{"compound": "HfTiN", "space_group": "Pmn21", "system": "-0.8% uniaxial strain along [010]", "method": "PET-OMat-S (machine-learned potential)", "volume [Å³ per atom]": 14.0}
{"compound": "PbGeCSi", "space_group": "No. 160", "method": "GGA-PBEsol", "lattice constant a [Å]": 3.134, "lattice constant c [Å]": 25.06, "density [g/cm³]": 7.476, "mean distance to the nearest neighbour [Å]": 2.199, "shortest distance from Si to its first shell of neighbours [Å]": 1.864, "longest distance from Si to its first shell of neighbours [Å]": 1.864}
{"compound": "Al5P4As", "space_group": "I-4", "method": "HSE06@PBE", "calculated band gap [eV]": 2.24}
{"compound": "WSeS", "space_group": "No. 164", "system": "+2.4% uniaxial strain along [1-100], other dimensions held", "method": "PBE+D3(BJ)", "mean distance to the nearest neighbour [Å]": 2.475, "shortest distance from S to its first shell of neighbours [Å]": 2.424, "longest distance from S to its first shell of neighbours [Å]": 2.442}
{"compound": "alpha-TeO2", "space_group": "No. 92", "system": "-3.6% uniaxial strain along [110]", "method": "GGA-PBEsol", "lowest optical phonon at the zone centre (negative if imaginary) [cm⁻¹]": 53.15, "mean electronic relative permittivity": 6.268, "long-wavelength refractive index (mean over directions)": 2.503, "lab value": "unstrained TeO2 (P41212): refractive index 2.26 (at 633 nm); unstrained TeO2 (alpha, tetragonal paratellurite, P41212): electronic permittivity 5.38 (single crystal, along c, 300 K, FT-IR reflectance)"}
{"compound": "AuBi4", "space_group": "No. 68", "system": "on the lattice of AuSn4", "method": "GGA-PBEsol", "density of states within about 0.2 eV of the Fermi level [states/eV per atom]": 0.488}
{"compound": "PtSe2", "system": "sheet", "method": "LDA (VWN)", "electron effective mass [electron masses]": 0.28}
{"compound": "ordered Sn0.125Si0.375Ge0.5", "space_group": "No. 215", "system": "+2% biaxial strain in the (001) plane, other dimensions held", "method": "GGA-PBEsol", "energy relative to the unstrained cell [meV/atom]": 8.834, "mean in-plane stress, positive in tension [GPa]": 3.082}
{"compound": "Ba2ZrTiO6", "space_group": "No. 38", "method": "GLLB-SC", "remark": "doubtful", "hole mass (harmonic mean over directions) [m_e]": 1.639}
{"compound": "YAlO3", "space_group": "No. 167", "method": "GGA-PBEsol", "density [g/cm³]": 5.417, "mean distance to the nearest neighbour [Å]": 1.956, "lattice constant a [Å]": 5.257, "lattice constant c [Å]": 12.60, "mean distance from the Al site to its 6 nearest neighbours [Å]": 1.888, "lab value": "YAlO3 (perovskite, Pnma): density 5.37 g/cm³ (single crystal)"}
{"compound": "Zn2SSe", "space_group": "P3m1", "method": "vdW-DF-C09", "elastic constant C33 [GPa]": 140.9, "elastic constant C44 [GPa]": 24.20}
{"compound": "Si5C7", "space_group": "No. 38", "system": "at 1 GPa", "method": "DFT-LDA", "volume [Å³ per atom]": 12.0}
{"compound": "CuAu-ordered Al0.5In0.5As", "space_group": "No. 115", "system": "+0.8% uniaxial strain along [110]", "method": "GW (G₀W₀@PBE)", "calculated band gap [eV]": 1.16}
{"compound": "ordered Sn0.1Ge0.9", "space_group": "No. 160", "method": "GGA-PBEsol", "formation energy [eV per atom]": 0.03}
{"compound": "Eu2Co12Si7", "space_group": "P-6", "method": "PBE+U", "volume [Å³ per atom]": 12.9}
{"compound": "alpha-Si3N4", "space_group": "P31c", "system": "+2.4% biaxial strain in the (0001) plane", "method": "GFN1-xTB (tight binding)", "volume [Å³ per atom]": 11.8, "lab value": "unstrained Si3N4 (P31c): volume 10.49 Å³/atom (diffraction)"}
{"compound": "SrInVO4", "space_group": "No. 107", "system": "at 5 GPa", "method": "GGA-PBEsol", "remark": "doubtful: the average over energy may be far from the value at the Fermi level itself, and can even change the other way", "density of states within about 0.2 eV of the Fermi level [states/eV per atom]": 0.404}
{"compound": "TiTaO4", "space_group": "No. 115", "system": "at 8 GPa", "method": "GGA-PBEsol", "lattice constant a [Å]": 3.428, "lattice constant c [Å]": 4.943, "density [g/cm³]": 8.369, "mean distance to the nearest neighbour [Å]": 1.974, "shortest distance from Ti to its first shell of neighbours [Å]": 1.981, "longest distance from Ti to its first shell of neighbours [Å]": 1.981}
{"compound": "Cd2Hg2ZnTe5", "space_group": "No. 160", "system": "+1.5% biaxial strain in the (0001) plane", "method": "GGA-PBE", "lattice constant a [Å]": 4.700, "lattice constant c [Å]": 56.16, "density [g/cm³]": 6.165, "mean distance to the nearest neighbour [Å]": 2.827, "shortest distance from Cd to its first shell of neighbours [Å]": 2.867, "longest distance from Cd to its first shell of neighbours [Å]": 2.876}
{"compound": "AlTaO4", "space_group": "No. 7", "method": "r²SCAN+rVV10", "volume [Å³ per atom]": 9.7, "lab value": "AlTaO4 (C2/m): volume 11.73 Å³/atom (diffraction)"}
{"compound": "α-CsPbBr3", "system": "at 2 GPa", "method": "HSE06@PBE", "calculated smallest direct gap [eV]": 1.825}
{"compound": "Bi2SiO5", "space_group": "No. 36", "method": "GGA-PBE", "volume [Å³ per atom]": 14.5}
{"compound": "anatase (TiO2)", "system": "at 4.5 GPa", "method": "PBE0", "calculated smallest direct gap [eV]": 4.692, "lab value": "TiO2 (anatase, I41/amd) at ambient pressure: smallest direct gap 3.5 eV"}
{"compound": "Ga6AlN7", "space_group": "No. 12", "system": "+1% biaxial strain in the (100) plane, other dimensions held", "method": "HSE06@PBE", "calculated smallest direct gap [eV]": 1.909}
{"compound": "NbWCO", "space_group": "Pmma", "method": "GGA-PBE", "remark": "doubtful: it includes the strain energy of another functional's geometry", "formation energy [eV per atom]": -0.63}
{"compound": "Sr2GaSbO6", "space_group": "P4/mbm", "method": "HSE06@PBE", "calculated band gap [eV]": 2.38, "lab value": "Sr2GaSbO6 (I4/m): band gap 3.52 eV (powder, 295 K, diffuse reflectance)"}
{"compound": "LiGaSe2", "space_group": "No. 160", "method": "SevenNet-0 (machine-learned potential)", "elastic constant C44 [GPa]": 10.50}
{"compound": "Ta5V2C6Si", "space_group": "No. 160", "system": "+2% biaxial strain in the (0001) plane", "method": "GGA-PBEsol", "volume [Å³ per atom]": 11.5}
{"compound": "InBTeF4", "space_group": "No. 216", "method": "SevenNet-l3i5 (machine-learned potential)", "remark": "without LO-TO splitting", "highest zone-center phonon [cm⁻¹]": 989}
{"compound": "Pt2Al", "space_group": "No. 194", "method": "r²SCAN", "formation energy [eV per atom]": -0.84, "lab value": "Pt2Al (Pmma): formation enthalpy -264 kJ/mol (quoted from the de Boer 1988 and Pretorius 1991 compilations)"}
{"compound": "Mg2ZnCl6", "space_group": "No. 12", "method": "PBE+D3(BJ)", "static dielectric constant": 6.5}
{"compound": "ZnPbPAs", "space_group": "No. 24", "method": "PET-OMAD-S (machine-learned potential)", "bulk modulus [GPa]": 57}